yttrium orthoniobate (YNbO4) [P-4m2, #115] / GGA-PBEsol / calculated smallest direct gap 2.112 eV; vs experiment: YNbO4 (C2/c): band gap 4.1 eV (powder, absorption edge and luminescence excitation)
ScInAl2Se6 [R3] / WC / calculated smallest direct gap 1.334 eV
GeSi2N4 [Pm, #6], -0.75% biaxial strain in the (010) plane / AM05 / calculated smallest direct gap 3.752 eV
Ga2S2Te [I41md], at 4 GPa / HSE06@PBE / calculated smallest direct gap 2.797 eV
β-trisilicon tetranitride, started as P63/m / r²SCAN / calculated smallest direct gap 5.108 eV; vs experiment: Si3N4 (cubic spinel, Fd-3m): band gap 4.8 eV (powder, soft X-ray absorption and emission spectroscopy)
Pb2ZrSnO6 [P4/mmm, #123] / HSE06@PBE / calculated smallest direct gap 3.529 eV
chalcopyrite zinc tin diarsenide [I-42d, #122] / HSE / calculated smallest direct gap 0.591 eV; vs experiment: band gap 0.73 eV (chalcopyrite, 300 K)
Mg4SeTe3 [P3m1], -1% biaxial strain in the (0001) plane / WC / calculated smallest direct gap 1.973 eV
BaAlBO3F2 [P-62c, #190], -0.75% uniaxial strain along [0001] / HSE06@PBE / calculated smallest direct gap 8.415 eV; vs experiment: unstrained BaAlBO3F2 (P-62c): optical gap 7.52 eV (UV absorption edge)
LaYO3 [P-3m1] / HSE06@PBE / calculated smallest direct gap 5.684 eV
MgZnGa4O8 [F-43m, #216], +2.4% biaxial strain in the (110) plane, other dimensions held / GGA-PBE / calculated smallest direct gap 2.328 eV; vs experiment: unstrained Zn0.5Mg0.5Ga2O4 (alloy, spinel, Fd-3m): optical gap 4.75 eV (single crystal, pseudo-direct, optical absorption)
Sc2GeSiO7 [Cm, #8] / optB88-vdW / calculated smallest direct gap 4.597 eV
GeBi2Sb2Se7 [P3m1] / GGA-PBEsol / calculated smallest direct gap 0.146 eV
Li2Ca2AsSb [P4mm, #99] / GW (G0W0@PBEsol) / calculated smallest direct gap 1.764 eV
InGaZnO4 [R3m], -4.5% uniaxial strain along [0001] / PBE0 / calculated smallest direct gap 4.014 eV; vs experiment: unstrained InGaZnO4 (R-3m): band gap 3.27 eV (powder, optical gap)
Ge2SiN4 [I-42d], +3% uniaxial strain along [100] / HSE06@PBE / calculated smallest direct gap 3.690 eV
SnHfSi2O8 [Imm2, #44], +1.6% biaxial strain in the (001) plane, other dimensions held / r²SCAN / calculated smallest direct gap 3.502 eV
Ba2SbTaO6 [R-3, #148] / HSE03 / calculated smallest direct gap 2.479 eV
Ge2SSe [Pmn21], -1.6% biaxial strain in the (010) plane / PBE0@PBE / calculated smallest direct gap 2.117 eV; vs experiment: unstrained Ge2SSe (alloy, Pnma): smallest direct gap 1.38 eV (polarised absorption and photoreflectance)
double perovskite Ba2ScNbO6 / HSEsol / calculated smallest direct gap 4.210 eV
wurtzite aluminum monophosphide / DFT-LDA / calculated smallest direct gap 2.315 eV; vs experiment: AlP (cubic, F-43m): smallest direct gap 3.6 eV (4.2 K, at Γ point)
tetragonal PbTiO3 [P4mm] / GW (G0W0@PBE) / calculated smallest direct gap 3.900 eV
Ruddlesden–Popper Li2SrTa2O7 [I4/mmm, #139] / HSE06@PBE / calculated smallest direct gap 4.477 eV; vs experiment: Li2SrTa2O7 (Cmcm): optical gap 3.9 eV (roughly, at an unstated temperature, by diffuse reflectance, on a powder)
MoTe2, sheet, -1% biaxial strain in its plane / HSE / calculated smallest direct gap 1.651 eV
GaAlPAs [Pmm2], -2.4% uniaxial strain along [010] / PBE0@PBE / calculated smallest direct gap 2.576 eV
CsLiClBr [R3m], at 1 GPa / GGA-PBE / calculated smallest direct gap 4.249 eV
WMoSe4 [P-6m2], +2.4% biaxial strain in the (0001) plane, other dimensions held / r2SCANh / calculated smallest direct gap 1.689 eV; vs experiment: unstrained WMoSe4 (alloy, P63/mmc): smallest direct gap 1.56 eV (optical absorption at room temperature)
GeSc2Se2Te2 [I-4m2] / DFT-LDA (remark: doubtful: the gap is so narrow that the bands may be crossed or inverted) / calculated smallest direct gap 0.230 eV
lanthanum aluminium oxide (LaAlO3) [Imma, #74] / HSE06@PBE / calculated smallest direct gap 5.660 eV; vs experiment: LaAlO3 (perovskite, R-3c): band gap 5.6 eV
BiSb3Se3Te3 [R3m, #160], at 1.5 GPa / r2SCAN+D3(BJ) (remark: doubtful: the gap is so narrow that the bands may be crossed or inverted) / calculated smallest direct gap 0.089 eV
CdRh2O4 [I41/amd, #141], on the lattice of MgRh2O4 / HSE06@PBE / calculated smallest direct gap 2.652 eV
Sr2ScNbO6 [Amm2, #38], +1.5% biaxial strain in the (010) plane / HSEsol / calculated smallest direct gap 3.101 eV